Simulation summary

At the GGA-PBEsol level, a neutral Nb-on-Ti antisite (Nb_Ti) in orthorhombic TiNbSi4 (space group #38) (supercell of 30 atoms) shows a density of states within about 0.4 eV of the Fermi level of 0.413 states/eV per atom. According to r²SCAN, Ba4TiFeTa2O12 (space group I4/mmm) has a density of 7.443 g/cm³, a mean distance to the nearest neighbour of 2.143 Å, a lattice constant a of 5.724 Å, a lattice constant c of 16.43 Å, a mean distance from Fe to its 6 nearest neighbours of 2.112 Å and a mean distance from Ti to its 6 nearest neighbours of 2.009 Å. According to rev-vdW-DF2, the (11-20) surface of trigonal TaWMo (space group #156) (thickness t = 4.5 Å) has a density of states within about 0.2 eV of the Fermi level of 1.206 states/eV per atom. At the vdW-DF-C09 level, the (11-20) surface of trigonal ordered AlP0.5As0.5 (space group #156) (thickness t = 11.9 Å) (remark: doubtful: it includes the strain energy of another functional's geometry) shows a surface energy of 0.98 J/m². At the MACE-MPA-0 (machine-learned potential) level, rhombohedral InGa2Al2Sb5 (space group #160) shows an energy of formation of -0.15 eV per atom. According to PET-OMAD-S (machine-learned potential), the (0 0 1) surface of orthorhombic vanadium disilicide (space group #70) (thickness t = 12.5 Å) has a surface energy of 2.17 J/m². According to PET-MAD-S 1.6+D3(BJ) (machine-learned potential), Sn substituting for Ga in GaAlAs2 (space group Pmn21) (1 in 8) has a substitution energy of 0.81 eV. According to MACE-MPA-0 (machine-learned potential), the (0 1 0) surface of orthorhombic PdNiGeSi (space group #31) (thickness t = 17.2 Å) has a surface energy of 1.23 J/m². At the GGA-PBE level, a neutral F interstitial in zinc-blende SiGe (space group F-43m) (32-atom cell, Ge-rich) (remark: doubtful: it includes the strain energy of another functional's geometry) shows a defect formation energy of -0.99 eV. According to GGA-PBEsol, rhombohedral ordered In1.5Ga0.5O3 (space group #146) has a calculated band gap of 1.31 eV. According to SevenNet-l3i5 (machine-learned potential), the (0 1 0) surface of rhombohedral PtZnGa2Al2 (space group #160) (thickness t = 4.2 Å) has a surface energy of 0.93 J/m². At the GGA-PBE level, Ga3Al2BP6 (space group Cm) shows a hole mass (harmonic mean over directions) of 0.277 m_e, a shear modulus (Hill average) of 57.36 GPa, a Young's modulus (Hill average) of 141.3 GPa, a highest zone-centre vibration of the computed cell of 592.8 cm⁻¹ and an energy of mixing from GaBP2 and GaAlP2 in the R3m structure of -5.271 meV/atom. According to GGA-PBEsol, the (1 0 0) surface of orthorhombic BaSn (space group #63) (thickness t = 8.1 Å) has a work function of 3.16 eV. According to GGA-PBEsol, the (11-20) surface of trigonal magnesium tin nitride (space group #156) (thickness t = 6.8 Å) has an electron affinity of 4.74 eV. According to MACE-MPA-0 (machine-learned potential), monoclinic MgZn5O6 (space group #5) has a volume of 12.4 Å³ per atom. At the PET-OMAD-S+D3(BJ) (machine-learned potential) level, CdZnSeTe (space group P3m1) shows a volume of 27.1 Å³ per atom. According to LDA, the (1 1 0) surface of orthorhombic ordered Ge0.5Si0.5O2 (space group #20) (thickness t = 15.0 Å) (remark: doubtful: it includes the strain energy of another functional's geometry) has a surface energy of 1.07 J/m². At the GGA-PBE level, a substitutional Br impurity at the S site (Br_S) (site 1 of 3) in a sheet of ordered PtSe0.25S1.75 (1-in-21 replacement) (remark: doubtful) shows a net spin moment of the cell of 0.497 μB and a largest spin moment on one atom of 0.048 μB. According to GGA-PBE, monoclinic ordered Sn0.2Ge0.8 (space group #12) has a density of states within about 0.4 eV of the Fermi level of 0.076 states/eV per atom. At the PBEsol+D3 level, the (1 1 0) surface of cubic aluminium antimonide (space group #216) (thickness t = 8.7 Å) shows an electron affinity of 4.26 eV. Experiment gives it an electron affinity of 3.6 eV ((110) face, photoelectric threshold minus the band gap). At the r²SCAN level, Ga4PAs2Sb (space group P-42m) shows an energy of formation of -0.38 eV per atom. At the LDA level, a two-dimensional (2D) nanosheet of SnGeBi3SbSe8 (remark: doubtful) shows an electron affinity of 5.62 eV. According to r²SCAN, a neutral Ga-on-Rh antisite (Ga_Rh) (next to 3 Ga and 6 Th) in trigonal ThRhGa (space group #157) (27-atom supercell, referenced to the pure elements) has a defect formation energy of 1.23 eV. According to PET-OMat-S+D3(BJ) (machine-learned potential), In2TeSe (space group Cm) has a volume of 32.3 Å³ per atom.